With DFT (r2SCAN), we obtain for BaCaC₄N₄S₄ (C2) an electron effective mass of 1.42 m₀.
Experiment gives Cu3PS4 (Pmn21) a volume of 17.52 Å³/atom (diffraction). Calculations on Cu3PS4 (Pmn21) with PET-MAD-S 1.6 (machine-learned potential) yield a mean atomic volume of 17.2 A^3/atom.
Experiment gives CaO (Fm-3m) an optical gap of 6.9 eV (at an unstated temperature). Calculations on CaO (calcia) with HSE12 yield a calculated energy gap of 5.82 eV.
With DFT-PBEsol, we obtain for Ti₃Ru₅ intermetallic (P6̄m2) (remark: without LO-TO splitting) a maximum zone-center phonon frequency (no LO-TO splitting) of 276 1/cm.
With r2SCAN+D3(BJ), we obtain for CsRbNa2Ti2O6 (Amm2) (+3.6% uniaxial strain along [100], other dimensions held) an E_strain of 13.40 meV/atom and a uniaxial stress (tension positive) of 7.684 GPa.
Experimentally, AuSn2 (Pbca) has a band gap of 0 eV (a metal, no gap). Calculations on AuSn₂ intermetallic (Pnnm) with DFT (LDA) yield a calculated energy gap of 0.00 eV.
With hybrid DFT (HSE06), we obtain for NaCaCdP (F-43m) a calculated energy gap of 0.16 eV.
With DFT-PBEsol, we obtain for TaGeSe₂ (P6̄m2) a calculated energy gap of 0.00 eV.
Calculations on LuScInF₇ (lutetium scandium indium fluoride) (Amm2) with r2SCAN+SOC yield an enthalpy of formation of -3.79 eV/atom.
Calculations on Tl₃TaS₄ (thallium tantalum sulfide) (I4̄3m) with WC yield an enthalpy of formation of -0.63 eV/atom.
With DFT-PBEsol, we obtain for BaCa₂Zn intermetallic (P4/mmm) a compression modulus of 19 GPa.
With PET-MAD-S 1.6 (machine-learned potential), we obtain for Au₄SnSiBi₄ (Pm) (under biaxial strain of +1.5% in the (001) plane) a mean atomic volume of 26.0 A^3/atom.
Calculations on Lu₃CuO₆ (lutetium copper oxide) (P1̄) (ε_[100] = +1%, uniaxial) with hybrid DFT (HSE06) yield a mean atomic volume of 12.3 A^3/atom.
With DFT (r2SCAN), we obtain for Mg₅Zn intermetallic (P6̄2m) a ρ0 × λ (∥ c) of 10.08 10⁻¹⁶ Ω m².
Calculations on GaAl₃P₂As₂ (Amm2) (at 4 gigapascals) with TM yield a calculated direct band gap of 1.370 eV.
Calculations on CaCoMnGe2 (I-4m2) (+1.5% biaxial strain in the (001) plane, other dimensions held) with DFT (LDA) yield a total magnetic moment per atom of 0.42 μB/atom.
With GAM, we obtain for NaGeCl₃ (R3c) (under biaxial strain of +0.75% in the (0001) plane) a lowest zone-center optical phonon frequency (negative if imaginary) of 42.01 1/cm, an orientationally averaged electronic relative permittivity εr,∞ of 2.811, an orientationally averaged refractive index in the long-wavelength limit of 1.677 and a ne − no of -0.026.
With PET-OMat-S (machine-learned potential), we obtain for Hf₂FeRh intermetallic (P4/mmm) a Voigt–Reuss–Hill shear modulus of 47.60 GPa, a modulus of elasticity (Hill average) of 130.4 GPa, an elastic constant C11 of 209.1 GPa, an elastic constant C12 of 132.9 GPa, an elastic constant C13 of 149.4 GPa and an elastic constant C33 of 223.9 GPa.
Calculations on Ta₃VC₄ (tantalum vanadium carbide) (Pm3̄m) with BEEF-vdW yield a longitudinal wave velocity of the polycrystalline aggregate of 6.905 km s⁻¹, a polycrystalline transverse sound velocity of 4.082 km s⁻¹ and a θD^el of 609.3 K.
With PET-MAD-S 1.6 (machine-learned potential), we obtain for Ca₂FeCo₃Si₂P₂ (C2) a mean atomic volume of 14.2 A^3/atom.
With DFT (r2SCAN), we obtain for half-Heusler HfPtGe (under biaxial strain of +0.8% in the (111) plane) an a-axis length of 6.148 angstrom, a ρ of 12.76 g/cm3, a nearest-neighbor distance averaged over all atoms of 2.645 angstrom, a minimum first-shell coordination distance d_min of Ge of 2.642 angstrom, a maximum distance from Ge to its first-shell neighbors of 2.669 angstrom and an out-of-plane strain ε⊥ for the (111) orientation of -0.601 %.
With hybrid DFT (HSE06), we obtain for Mg₃CdSe₄ (magnesium cadmium selenide) (R3̄m) (in the unit cell of Mg₃ZnSe₄) a calculated direct band gap of 2.457 eV.
Calculations on Hg₃MgS₄ (mercury magnesium sulfide) (P4̄3m) with MS1 yield an electron effective mass of 0.10 m₀.
With DFT (r2SCAN), we obtain for VTaGe₄ (vanadium tantalum germanide) (C2/m) (remark: without LO-TO splitting) a maximum zone-center phonon frequency (no LO-TO splitting) of 252 1/cm.